Calculated properties

Compound & Space group & System & Theory & Calculated VBM–CBM gap [eV] & experimental value \\
\hline
CuHfGe$_{2}$ & P4/nmm, no. 129 & (100) surface plane, 5.6 Å thick layer & r²SCAN & 0.00 & bulk CuHfGe2 (P4/nmm): band gap = 0 eV (a metal, no gap) \\
HfY$_{2}$N$_{3}$ & P-3m1, no. 164 & - & TM & 0.00 & - \\